Simulation summary

DFT-PBE run on trigonal In₂AlN₃ [P3̄m1], at 8 GPa finished: a = 3.136 Å, lattice parameter c = 7.777 Å, ρ = 7.485 g/cm3, average nearest-neighbour interatomic distance = 2.193 Å, In-site bond length averaged over the 6 nearest neighbours = 2.290 Å
DFT-PBE run on tetragonal CoNi₂Zr₄P₈ [P4̄m2] finished: mean atomic volume = 15.2 Å³/atom
DFT-PBEsol run on Zn2SeTe [R3m], +1.5% biaxial strain in the (0001) plane finished: theoretical min. direct gap = 0.516 eV; vs experimental value: unstrained ZnSe0.5Te0.5 (alloy, F-43m): band gap 2.3 eV
DFT-HSE06 run on tetragonal KLaScTaO₆ [P4mm] finished: theoretical bandgap energy = 3.39 eV
DFT-PBEsol run on trigonal CoAg [P3m1] finished: mean atomic volume = 13.7 Å³/atom
PET-OMat-S (machine-learned potential) run on β-Si₃N₄ [P6₃/m] finished: enthalpy of formation = -1.16 eV per atom; vs experimental value: formation enthalpy -828 kJ/mol (powder, 298.15 K, fluorine combustion calorimetry)
DFT-r2SCAN run on Mn2CoMoO6 [R3] finished: net spin moment = 1.30 μB/atom
revTPSS run on altaite (PbTe), +1.5% uniaxial strain along [001] finished: lowest optical-branch frequency at the BZ center (negative for an imaginary mode) = 28.06 cm^-1
DFT-PBE run on Mn5NiO8 [R-3m] (remark: not the ground state; doubtful: the run may have ended in a false, metastable or unconverged electronic or spin state) finished: density of states within about 0.4 eV of the Fermi energy = 0.758 states/eV per atom, spin polarization near the Fermi level = 28.10 %, largest atomic spin magnetic moment = 4.202 μB
DFT-PBE run on tetragonal ordered Ba₀.₅Sr₀.₅HfO₃ [P4/mmm] finished: electron effective mass m* = 0.46 m_0
DFT-PBEsol run on MgCuClBr₃, freestanding sheet (remark: doubtful) finished: work function = 6.41 eV
DFT-PBEsol run on trigonal BaHg₂P₂ [P3̄m1] finished: mean atomic volume = 24.9 Å³/atom